Computed values

According to a Pourbaix diagram (r2SCAN+U, with tabulated energies of ions and oxides), ilmenite NiTiO3 [R-3] has a maximum fraction of atoms other than O and H dissolved or released as gas at pH 14 between 0.6 and 1.5 V of 50 %, a volume of oxygen-bearing solid products relative to the original volume at the maximum Pourbaix decomposition energy (pH 14, 0.6 to 1.5 V) of 1.2 and a largest thermodynamic driving force for aqueous decomposition at pH 14 over the 0.6 to 1.5 V potential window of 0.06 eV atom⁻¹.
According to a Pourbaix diagram (r2SCAN+rVV10, with tabulated energies of ions and oxides), ilmenite-type NiMnO3 [R-3] has a maximum fraction of atoms other than O and H dissolved or released as gas at pH 14 between 0.6 and 1.5 V of 50 %, a volume of oxygen-bearing solid products relative to the original volume at the maximum Pourbaix decomposition energy (pH 14, 0.6 to 1.5 V) of 0.6 and a largest thermodynamic driving force for aqueous decomposition at pH 14 over the 0.6 to 1.5 V potential window of 0.15 eV atom⁻¹.